Ag4Cd8Pb (space group I4/mmm) by DFT (r2SCAN) -> V/N 21.0 A^3/atom
Fe2Co3Al (space group Cmmm) by DFT (r2SCAN) -> V/N 11.4 A^3/atom
Bi2Si2O7 (space group C2/m) by DFT (r2SCAN) -> V/N 13.9 A^3/atom
orthorhombic intermetallic CaLaCu4 (space group Immm, orthorhombic) by DFT (r2SCAN) -> V/N 20.1 A^3/atom
cubic TiAl3 by r²SCAN+rVV10 -> V/N 15.4 A^3/atom
tetragonal lead tin telluride PbSn4Te5 (space group I4/mmm, tetragonal) by r²SCAN+rVV10 -> V/N 32.5 A^3/atom
rock-salt HgO by DFT (r2SCAN) -> V/N 14.3 A^3/atom; vs experiment: HgO (Imm2): volume 16.13 Å³/atom (diffraction)
orthorhombic barium bismuth indium sulfide Ba2BiInS5 (space group Cmc21, orthorhombic) by DFT (r2SCAN) -> V/N 27.8 A^3/atom; vs experiment: volume 27.36 Å³/atom (293 K, diffraction)